Computed values

| Formula | Symmetry | lab value | Functional | Shear elastic modulus [GPa] | E-modulus [GPa] |
|---|---|---|---|---|---|
| Sn2AlAg5 | Pmm2 | - | r²SCAN | 17 | 48 |
| Ir2HfIn | I4/mmm | - | r²SCAN | 106 | 274 |
| Nb8Rb3O12 | I4mm | - | r²SCAN | 59 | 149 |
| CuCoAl2O6 | R3 | - | r2SCAN+U | 141 | 352 |
| orthorhombic perovskite SRO | - | shear modulus 60.1 GPa (sound velocities), Young's modulus 161 GPa (sound velocities) | r²SCAN | 66 | 168 |
| Ba2Ni9B6 | R-3c | - | r²SCAN | 51 | 138 |
| NaGeSi2BO8 | P-1 | - | r2SCAN+rVV10 | 46 | 113 |
| NaZnSnPS | R3m | - | r2SCAN+rVV10 | 25 | 64 |
| HfInCuSe3 | Cmcm | - | r2SCAN+rVV10 | 26 | 66 |
| InPtBa | Pnma | - | r2SCAN+rVV10 | 20 | 53 |
| ordered Hg0.25Zn0.75Te | Pmn2_1 | - | r2SCAN+rVV10 | 21 | 56 |
| Sn3O2Br2 | P21/m | - | r2SCAN+rVV10 | 11 | 28 |
| bixbyite In2O3 | Ia-3 | In2O3 (phase not stated): Young's modulus 160.03 GPa (film, 298 K, crystallised by plasma bombardment at -800 V bias, on glass, 30 nm indentation depth, nanoindentation) | r²SCAN | 64 | 172 |
| InScSe2 | P6_3/mmc | - | r2SCAN+rVV10 | 29 | 72 |
| ordered HfTa0.5Nb0.5C2 | R-3m | - | r²SCAN | 215 | 515 |
| CsTa4Ru7Ge2As4 | I-4m2 | - | r2SCAN+rVV10 | 58 | 146 |
| Sr4BaSi2Se4 | P2_1/m | - | r²SCAN | 23 | 58 |
| Ir6Co2Mn | Cmcm | - | r²SCAN | 150 | 382 |
| Ba4Ni4CrO3(PO4)(P2O7)3 | P1 | - | r2SCAN+U | 34 | 86 |
| Lu4Te5 | I4/m | - | r²SCAN | 34 | 83 |
| BiGa16Y7 | P6/mmm | - | r²SCAN | 53 | 129 |
| W3ZrSr2Ba2O6N6 | Amm2 | - | r2SCAN+rVV10 | 85 | 214 |
| Sr4NaB3N6 | Im-3m | - | GGA-PBEsol | 43 | 110 |
| Be2Zn25S26 | Imm2 | - | r²SCAN | 34 | 89 |
| V2TiN3 | C2/m | - | r²SCAN | 185 | 452 |
| Y4Cu33 | P-3m1 | - | r²SCAN | 46 | 125 |
| Sr3In4Se5 | P-3m1 | - | r2SCAN+rVV10 | 24 | 59 |
| Mo3NaSe3 | P6_3/m | - | r2SCAN+rVV10 | 24 | 62 |
| molybdenum diphosphide | Pm | - | GGA-PBEsol | 65 | 161 |
| Rb2Ba2Mn3TeO12 | P-3m1 | - | r2SCAN+U | 17 | 48 |
| Zr5Ge4 | P6_3/mcm | - | r²SCAN | 85 | 209 |
| Ba2GaNbO6 | P63/mmc | - | r²SCAN | 85 | 215 |